PuAgRbTeSe<sub>2</sub> in P2<sub>1</sub>/m, monoclinic was studied in r²SCAN+rVV10, where its calculated band gap equals 0.00 eV. C<sub>13</sub>H<sub>15</sub>N<sub>3</sub>O<sub>2</sub> in P2<sub>1</sub>/m, monoclinic was studied in r²SCAN+rVV10, where its mean electron effective mass equals 5.10 m_e. Co<sub>2</sub>Fe<sub>3</sub> in R-3m, rhombohedral was studied in r2SCAN, where its absorption of a small sphere in water (400 to 700 nm) equals 15 μm²/μm³ and its absorption of a small sphere in water (700 to 1350 nm) equals 6.0 μm²/μm³. SnAlSe in R-3m, rhombohedral was studied in r²SCAN+rVV10, where its density equals 4.43 g/cm³. AuY<sub>4</sub>S<sub>3</sub> in Cmmm, orthorhombic was studied in r2SCAN, where its formation energy equals -1.90 eV/atom. Within r²SCAN+rVV10, C12H6N18ORb2 in C2/c is found to have a mean electron effective mass of 17.00 m_e. GaInZn<sub>3</sub>O<sub>6</sub> in R3m, rhombohedral was studied in r²SCAN shifted to the HSE06 gap, where its refractive index at long wavelengths equals 1.92, its electronic permittivity equals 3.69, its refractive index at 589 nm equals 1.98, its birefringence at long wavelengths equals 0.003, its birefringence at 589 nm equals 0.005 and its Abbe number equals 17. Within r2SCAN, Pt<sub>3</sub>Pd<sub>3</sub>Hf<sub>2</sub> in Pmmm, orthorhombic is found to have a nearest neighbours (Hf–Pt) of 2.81 Å, a nearest neighbours (Pd–Pd) of 2.81 Å and a nearest neighbours (Pd–Pt) of 2.82 Å. Within r²SCAN+rVV10, La3YP4 in Cmmm is found to have a colour CIELAB (L*) of 63, a colour CIELAB (a*) of 3, a colour CIELAB (b*) of 0.00 and a colour CIELAB (C*) of 3. Within r²SCAN+rVV10, Ba3GaAs in C2/m is found to have a site moments (Ga) of 0.07 μB. Within r2SCAN, PuSrK<sub>2</sub>O<sub>4</sub> in P2/m, monoclinic is found to have a mean electron effective mass of 4.50 m_e. Within HSE06, CuYCaTe<sub>2</sub>S in Cmcm, orthorhombic is found to have a calculated least direct gap of 1.65 eV, a calculated band gap with spin-orbit coupling of 0.96 eV and a calculated least direct gap with spin-orbit coupling of 1.46 eV. Within r2SCAN, NbZr<sub>3</sub>Y<sub>3</sub>N<sub>8</sub> in R-3m, rhombohedral is found to have a mean interband ε2 from 800 to 2500 nm of 3.6. NiAuZn in Cm was studied in r2SCAN, where its mean Bader basin volume (Ni) equals 11.6 Å³, its mean Bader basin volume (Au) equals 18.5 Å³ and its mean Bader basin volume (Zn) equals 11.1 Å³. Within r2SCAN, K2CdPb in Cmcm is found to have an electron mass (along c) of 0.25 m_e, an electron mass (along a) of 0.66 m_e and an electron mass (along b) of 1.8 m_e. Within r²SCAN+U, MnCaSrF<sub>6</sub> in P312, trigonal is found to have a field gradient Vzz (F) of 4.38 ×10²¹ V/m² and a field gradient's asymmetry (F) of 0.62. Within r²SCAN+U, U<sub>2</sub>O<sub>2</sub>Cl<sub>4</sub>F in Cmmm, orthorhombic is found to have a field gradient Vzz (O) of 2.66 ×10²¹ V/m², a field gradient's asymmetry (O) of 0.07, a quadrupole coupling size (O) of 1.65 MHz, a highest NQR line (O) of 0.494 MHz, a field gradient Vzz (Cl) of 6.22 ×10²¹ V/m² and a field gradient's asymmetry (Cl) of 0.52. RhIrSe6 in P-1 was studied in r2SCAN, where its interband onset equals 0.35 eV, its sunlight absorbed by an opaque piece equals 53 %, its daylight through a 10 nm film equals 23 %, its width of hyperbolic range equals 0.00 eV and its mean interband ε2 from 800 to 2500 nm equals 10. SnIn<sub>9</sub>Ca<sub>2</sub> in P4/mmm, tetragonal was studied in r2SCAN, where its mean Bader charge (Ca) equals 1.31 e, its mean Bader charge (In) equals -0.28 e and its mean Bader charge (Sn) equals -0.13 e. Within r²SCAN+U, MnCoMgF<sub>6</sub> in P-31c, trigonal is found to have a bulk over shear modulus of 2.43, a longitudinal sound speed of 6.12 km/s, a transverse sound speed of 3.16 km/s, a mean sound speed of 3.53 km/s, a Debye temperature of 462 K and a minimum lattice thermal conductivity of 1.3 W/(m K). Within r2SCAN, Ca2Pt4Zn3Al in P-4m2 is found to have a volume of 18.4 Å³/atom. PaRb<sub>2</sub>I<sub>4</sub>Br<sub>2</sub> in C2/m, monoclinic was studied in r²SCAN+rVV10, where its nearest neighbours (Pa–Br) equals 2.77 Å, its nearest neighbours (Pa–I) equals 3.04 Å and its nearest neighbours (Rb–Br) equals 3.46 Å. Within r²SCAN+rVV10 shifted to the HSE06 gap, TlPaI6 in C2/m is found to have a calculated onset above band gap of 0.32 eV, an onset of direct absorption at 10 per μm of 2.82 eV, a direct absorption at 589 nm of 0.00 per μm and an efficiency of an ideal solar cell 0.5 μm thick by direct absorption of 8.3 %. Within r²SCAN+U shifted to the HSE06 gap, MnLiPO<sub>4</sub> in Cmcm, orthorhombic is found to have an onset of direct absorption at 1 per μm of 5.98 eV, a calculated onset above band gap of 0.58 eV, an onset of direct absorption at 10 per μm of 7.50 eV, a direct absorption at 589 nm of 0.00 per μm and an efficiency of an ideal solar cell 0.5 μm thick by direct absorption of 0.0 %. Pd2AuBi2 in C2/m was studied in r2SCAN, where its mean Bader charge (Pd) equals -0.32 e, its mean Bader charge (Au) equals -0.41 e and its mean Bader charge (Bi) equals 0.52 e. ZnMoZr<sub>6</sub> in I4/mmm, tetragonal was studied in r2SCAN, where its reflectance (450 nm) equals 54 %, its reflectance (550 nm) equals 58 %, its reflectance (633 nm) equals 61 % and its reflectance (650 nm) equals 62 %. PtZnNa<sub>2</sub>O<sub>4</sub> in P2/m, monoclinic was studied in r2SCAN, where its mean Bader basin volume (Na) equals 7.6 Å³, its mean Bader basin volume (Zn) equals 9.1 Å³, its mean Bader basin volume (Pt) equals 12.9 Å³ and its mean Bader basin volume (O) equals 12.6 Å³. Within r2SCAN, Ag<sub>2</sub>CuPt in P4mm, tetragonal is found to have a mean interband ε2 from 800 to 2500 nm of 24. Within r2SCAN, In<sub>3</sub>Ta<sub>2</sub>Ti<sub>4</sub>N<sub>3</sub> in C2/c, monoclinic is found to have an electrons per atom (filled shells, Ti 3d) of 2.8, a band centre from the Fermi level (filled shells, Ti 3d) of -2.60 eV, an electrons per atom (filled shells, Ta 5d) of 3.7, a band centre from the Fermi level (filled shells, Ta 5d) of -3.29 eV, an electrons per atom (filled shells, In 5s) of 1.1 and a band centre from the Fermi level (filled shells, In 5s) of -6.29 eV. Within r²SCAN+U, Mn<sub>2</sub>CoSr<sub>4</sub>O<sub>9</sub> in P1, triclinic is found to have a volume of 12.9 Å³/atom. In the lab, Mn2CoSr4O9 (P321) shows a volume of 12.97 Å³/atom (diffraction). Within r2SCAN, NiCr<sub>2</sub>V<sub>3</sub> in P4/mmm, tetragonal is found to have a states at the Fermi level of 0.70 per eV per atom. Within r2SCAN, AgPtPd<sub>14</sub> in Amm2, orthorhombic is found to have a resistivity times mean free path along worst axis of 10.7 ×10⁻¹⁶ Ω m² and a spin polarisation of current of 20 %.